DFT results

DFT (r2SCAN) predicts that Sr<sub>2</sub>CoIrO<sub>6</sub> [C2/m] has an average volume per atom of 12.1 Å³ per atom.

DFT (r2SCAN) gives PbF<sub>4</sub> [I-42m] an average volume per atom of 12.0 Å³ per atom. As measured, PbF4 (I4/mmm) has a volume of 14.48 Å³/atom (diffraction).